Computed values

compound	symmetry	case	functional	remark	result	measured
orthorhombic MgEuAg	Pnma, orthorhombic	-	PBE+U	-	volume 27.4 Å³ per atom	-
orthorhombic GeSnO4	Cmmm, orthorhombic	-	GGA-PBE	-	enthalpy of formation -1.58 eV atom⁻¹	-
hexagonal ReSSe	P-6m2, hexagonal	-	PBE+D3(BJ)	-	lowest q = 0 optical phonon frequency ν_opt (minus sign if imaginary) 29.51 1/cm	-
rhombohedral LiOsO3	R-3c, rhombohedral	(0001) plane strained biaxially by -1.5%	GGA-PBEsol	-	DOS within ~0.2 eV of E_F 0.565 states/eV per atom; elastic strain energy 4.175 meV/atom; mean in-plane stress σ_∥ (positive = tensile) -4.587 GPa	-
stishovite (SiO2)	-	-	PET-OMAD-S (machine-learned potential)	-	Voigt–Reuss–Hill shear modulus 203.4 GPa; E_VRH 491.7 GPa; c11 401.3 GPa; c12 190.9 GPa; c13 179.9 GPa; c33 687.0 GPa	shear modulus 220 GPa (stishovite), Young's modulus 531 GPa (ultrasonic sound velocities), C11 455 GPa (single crystal, Brillouin scattering), C12 211 GPa (stishovite (rutile structure), 298 K), C13 203 GPa (stishovite (rutile structure), 298 K), C33 776 GPa (stishovite (rutile structure), 298 K)
ScAlO3	R3c	-	PET-OMat-S (machine-learned potential)	-	bulk modulus B_0 178 GPa	ScAlO3 (Pnma): bulk modulus 218 GPa (isothermal equation of state from diffraction to 5.2 GPa)
tetragonal CoCuAl4	I422, tetragonal	-	MACE-MPA-0 (machine-learned potential)	-	volume 14.2 Å³ per atom	-
wurtzite-derived MgGeN2	-	(001) plane strained biaxially by +1%	vdW-DF-cx	-	calculated energy band gap 2.68 eV	MgGeN2 (Pna21): band gap 4.28 eV (film, optical transmittance)
Ge3N4	P31c	-	GGA-PBEsol	-	CBM effective mass 0.26 m_e	-
cubic AlB3N4	P-43m, cubic	-	HSE06	-	calculated minimum direct band gap 4.957 eV	-
monoclinic SnC2O6	C2, monoclinic	-	GGA-PBEsol	-	CBM effective mass 0.67 m_e	-
HfZrO4	P-4m2	+1% biaxial strain in the (001) plane	SevenNet-0+D3(BJ) (machine-learned potential)	-	volume 11.4 Å³ per atom	-
orthorhombic CdZn3S2Se2	Cmm2, orthorhombic	-	PBEsol+D3	-	calculated minimum direct band gap 1.464 eV	-
rhombohedral Ga5Sb4As	R3m, rhombohedral	-	r²SCAN	doubtful: it includes the strain energy of another functional's geometry	enthalpy of formation -0.25 eV atom⁻¹	-
hexagonal LiBaP	P-62m, hexagonal	under biaxial strain of +2.4% in the (0001) plane, other dimensions fixed	GGA-PBEsol	-	elastic strain energy 6.999 meV/atom; mean in-plane stress σ_∥ (positive = tensile) 1.789 GPa	-
trigonal InYO3	P3m1, trigonal	-	GGA-PBE	-	volume 13.4 Å³ per atom	InYO3 (P63cm): volume 13.86 Å³/atom (diffraction)
monoclinic HgNI	P2_1/c, monoclinic	P = 4 GPa	HSE06@PBE	-	calculated minimum direct band gap 1.392 eV	-
cubic HfTa3C4	Pm-3m, cubic	-	LDA	-	DOS within ~0.2 eV of E_F 0.288 states/eV per atom	-
wurtzite ZnS	-	-	GGA-PBE	-	static ε_r 9.2	ZnS (phase not stated): static permittivity 8.6
Sc2Te3	-	freestanding sheet	LDA	without LO-TO splitting	highest optical phonon frequency at Γ 260 1/cm	-
rhombohedral GaSbSe2Te	R3m, rhombohedral	-	PET-OMAD-S+D3(BJ) (machine-learned potential)	-	volume 23.7 Å³ per atom	-
tetragonal La3Si2	P4/mbm, tetragonal	(110) plane strained biaxially by -0.5%	RPBE	-	DOS within ~0.2 eV of E_F 1.095 states/eV per atom	-
cubic Mo6CoAg	Pm-3, cubic	(001) plane strained biaxially by +0.8%	EAM (force field)	-	elastic strain energy 2.914 meV/atom; mean in-plane stress σ_∥ (positive = tensile) 3.623 GPa	-
tetragonal NaMnAs	P4/nmm, tetragonal	+2.25% shear deformation between [110] and [001]	MACE-MPA-0 (machine-learned potential)	doubtful: it relaxed to a cell whose proportions differ from the given one's by over 8%	elastic strain energy 0.694 meV/atom; tangential stress 0.509 GPa	-
LiSbTe2	Imma	-	GGA-PBEsol	-	calculated energy band gap 0.00 eV	-
body-centered cubic Rb	-	-	GGA-PBEsol	-	bulk modulus B_0 3 GPa	bulk modulus 2.5 GPa (bcc)
trigonal Co2NCl	P3m1, trigonal	-	MACE-MPA-0 (machine-learned potential)	doubtful: it relaxed to a cell whose proportions differ from the given one's by over 8%	volume 14.2 Å³ per atom	-
MgO	-	uniaxial strain ε = +0.75% along [110]	GLLB-SC	-	calculated energy band gap 7.89 eV	unstrained MgO (Fm-3m): band gap 7.8 eV
monoclinic BaB2S4	Cc, monoclinic	-	HSE06@PBE	-	calculated minimum direct band gap 3.742 eV	-
anatase-type ZrO2	-	-	AM05	-	calculated energy band gap 3.84 eV	ZrO2 (phase not stated): band gap 5.8 eV
B2 ScAl	-	-	RPBE	-	volume 19.7 Å³ per atom	-
GaAl3As4	Pmm2	-	SevenNet-0 (machine-learned potential)	-	bulk modulus B_0 65 GPa	-